{"compound": "LiNiGaF6", "space_group": "P-31c, trigonal", "method": "r2SCAN", "largest atomic spin magnetic moment [μ_B]": 1.790}
{"compound": "ZnS", "space_group": "P3m1", "method": "PBE", "V/N [Å3/atom]": 20.2, "experiment": "ZnS (P63mc): volume = 19.81 Å³/atom (diffraction)"}
{"compound": "MgSnCSe", "space_group": "R3m, rhombohedral", "method": "LDA", "c44 [GPa]": 4.00, "Poisson's ratio (Hill)": 0.383, "aggregate compressional wave velocity VP [km/s]": 3.930, "S-wave velocity of the polycrystalline material [km/s]": 1.714, "θD from the mean sound velocity [K]": 207.3}
{"compound": "MnCoPdNi", "space_group": "Pmmm, orthorhombic", "system": "(100) biaxial strain, ε∥ = -3%, ε⊥ = 0", "method": "PBE", "magnetization M [μB/atom]": 1.46}
{"compound": "CoAuBi4", "space_group": "C2/m, monoclinic", "method": "rev-vdW-DF2", "lattice parameter a [angstrom]": 13.10, "b-axis lattice constant [angstrom]": 3.346, "unit cell dimension c [angstrom]": 7.105, "crystallographic density Dx [g/cm3]": 12.09, "average nearest-neighbor distance [angstrom]": 2.903, "β (conventional cell) [degrees]": 105.6}
{"compound": "Sc2AlN3", "space_group": "I4/mmm, tetragonal", "system": "+1% [110] uniaxial strain", "method": "PBE", "lattice parameter a [angstrom]": 3.138, "unit cell dimension c [angstrom]": 13.03, "crystallographic density Dx [g/cm3]": 4.113, "average nearest-neighbor distance [angstrom]": 2.097, "shortest center-to-vertex distance in the N coordination polyhedron [angstrom]": 2.076, "largest N–ligand distance in the first coordination shell [angstrom]": 2.322}
{"compound": "zinc-blende MgSe", "space_group": "F-43m", "method": "PET-OMat-S (machine-learned potential)", "aggregate compressional wave velocity VP [km/s]": 4.556, "S-wave velocity of the polycrystalline material [km/s]": 2.210, "θD from the mean sound velocity [K]": 246.5}
{"compound": "B2 PdCu", "method": "r2SCAN", "V/N [Å3/atom]": 13.2, "experiment": "volume = 13.34 Å³/atom (diffraction)"}
{"compound": "K3MnCo2F9", "space_group": "P6_3/mmc, hexagonal", "method": "r2SCAN", "largest atomic spin magnetic moment [μ_B]": 4.630}
{"compound": "SrCaAsBr", "space_group": "Pmm2, orthorhombic", "system": "lattice parameters set to SrCaAsI values", "method": "r2SCAN", "lowest zone-centre optic mode frequency (negative when imaginary) [cm⁻¹]": 51.01}
{"compound": "ordered Ga0.5Al0.5As", "space_group": "P3m1, trigonal", "system": "(0001)-plane biaxial strain: -2%", "method": "PBEsol", "lattice parameter a [angstrom]": 3.931, "unit cell dimension c [angstrom]": 6.664, "crystallographic density Dx [g/cm3]": 4.591, "average nearest-neighbor distance [angstrom]": 2.430, "shortest center-to-vertex distance in the Ga coordination polyhedron [angstrom]": 2.433, "largest Ga–ligand distance in the first coordination shell [angstrom]": 2.463}
{"compound": "Hf3Ru3As2P", "space_group": "P-6, hexagonal", "method": "PET-MAD-S 1.6 (machine-learned potential)", "bulk modulus B [GPa]": 183}
{"compound": "LaPdGa2", "space_group": "Cmmm, orthorhombic", "method": "r2SCAN", "density of states within about 0.2 eV of the Fermi energy [states/eV per atom]": 0.534}
{"compound": "ordered Mg0.5Zn0.5O", "space_group": "P3m1, trigonal", "system": "(10-10)-plane biaxial strain: -2%", "method": "CHGNet 0.3.0 (machine-learned potential)", "V/N [Å3/atom]": 9.7}
{"compound": "BaSrTa2O6", "space_group": "P4/mmm, tetragonal", "method": "PBEsol", "density of states within about 0.2 eV of the Fermi energy [states/eV per atom]": 0.244}
{"compound": "ordered Cd0.75Zn0.25Te", "space_group": "P-43m, cubic", "method": "SevenNet-0 (machine-learned potential)", "bulk modulus B [GPa]": 35}
{"compound": "ZrSn3S8", "system": "sheet, +1.5% uniaxial strain in its plane, at right angles to a shortest lattice vector", "method": "PBE0@PBE", "calculated band gap [eV]": 2.24}
{"compound": "Al6NP3Sb2", "space_group": "P3m1", "method": "PBE+D3(BJ)", "density of states within about 0.4 eV of the Fermi energy [states/eV per atom]": 0.088}
{"compound": "ordered Cd0.25Zn0.75O", "space_group": "Pm, monoclinic", "system": "-1% [010] uniaxial strain", "method": "PBEsol", "largest Cd–ligand distance in the first coordination shell [angstrom]": 2.201, "mean transverse strain ε_trans [%]": 0.357}
{"compound": "BiScTa2Se8", "space_group": "P2, monoclinic", "method": "PBE", "calculated band gap [eV]": 0.24}
{"compound": "ordered Ga0.125Al0.875N", "space_group": "Pmm2, orthorhombic", "system": "+1.5% [001] uniaxial strain", "method": "PBEsol", "strain energy per atom [meV/atom]": 1.301, "uniaxial normal stress (compression negative) [GPa]": 2.733}
{"compound": "VW2Ge3Si3", "space_group": "I4mm, tetragonal", "method": "PBEsol", "density of states within about 0.2 eV of the Fermi energy [states/eV per atom]": 0.301}
{"compound": "Ga2AlN3", "space_group": "P3m1, trigonal", "method": "LDA", "calculated smallest direct gap [eV]": 2.519, "experiment": "Ga2AlN3 (alloy, P63mc): band gap = 4.09 eV (film, photoluminescence peak)"}
{"compound": "CoAl", "space_group": "C2/m", "system": "-1% biaxial strain in the (010) plane", "method": "PET-OMat-S (machine-learned potential)", "V/N [Å3/atom]": 12.0}
{"compound": "CeRhIn5", "space_group": "P4/mmm, tetragonal", "system": "(001)-plane biaxial strain: -2.4%", "method": "PBE", "density of states within about 0.2 eV of the Fermi energy [states/eV per atom]": 0.973, "near-EF spin polarization [%]": 48.54, "largest atomic spin magnetic moment [μ_B]": 0.691, "strain energy per atom [meV/atom]": 11.80, "average in-plane normal stress (+ tensile, − compressive) [GPa]": -3.294, "experiment": "unstrained CeRhIn5 (P4/mmm): ordered moment = 0.8 μB (for Ce, approximate value)"}
{"compound": "double perovskite Ba2YBiO6", "space_group": "Fm-3m", "method": "GW (G₀W₀@PBEsol)", "calculated band gap [eV]": 3.45}
{"compound": "rammelsbergite (nickel diarsenide)", "method": "PBEsol", "density of states within about 0.2 eV of the Fermi energy [states/eV per atom]": 0.406}
{"compound": "Pb3C2Ge", "space_group": "I-4m2, tetragonal", "method": "LDA", "density of states within about 0.2 eV of the Fermi energy [states/eV per atom]": 0.181}
{"compound": "VNbCSi", "space_group": "R3m, rhombohedral", "method": "PBEsol", "enthalpy of formation [eV atom⁻¹]": -0.47}
{"compound": "In5P4Sb", "space_group": "I-4m2", "system": "-1% uniaxial strain along [100]", "method": "GFN1-xTB (tight binding)", "strain energy per atom [meV/atom]": 0.527, "uniaxial normal stress (compression negative) [GPa]": -0.593}
{"compound": "PZT 50/50 (Pb2ZrTiO6)", "space_group": "Pmm2, orthorhombic", "method": "PBEsol", "enthalpy of formation [eV atom⁻¹]": -2.48}
{"compound": "TaSi2", "space_group": "I4/mmm", "method": "r2SCAN+rVV10", "bulk modulus B [GPa]": 194, "experiment": "TaSi2 (P6422): bulk modulus = 192.5 GPa (295 K, resonant ultrasound spectroscopy)"}